formula, symmetry, case, method, remark, result, expt.
chromium monoselenide, P63/mmc, -, OFR2, not the ground state, V/N 18.4 Å³/atom, volume 17.69 Å³/atom (diffraction)
AlGa3PAsSb2, Pm, -, hybrid DFT (HSE06), -, conduction-band effective mass 0.13 m_0, -
Y2ScCu2AgO6, C2, -, DFT-PBEsol, doubtful, conduction-band effective mass 0.72 m_0, -
lithium strontium phosphide (LiSrP), P-6m2, "+2.4% biaxial strain in the (11-20) plane, other dimensions held", mBJ, -, theoretical bandgap 1.71 eV, -